Calculated properties

When MoSi2-type Hf₂Cu (uniaxially strained by +2.4% along [001], zero transverse strain) is calculated with GGA-PBEsol (remark: without LO-TO splitting), the highest-frequency Γ mode without LO–TO splitting is 154 cm^-1.
When LiF (lithium fluoride) in Fm3̄m (-0.8% uniaxial strain parallel to [001]) is calculated with r²SCAN+D4, the atomic volume is 8 Å³/atom. In experiments on unstrained LiF (Fm-3m), the volume is 8.17 Å³/atom (diffraction).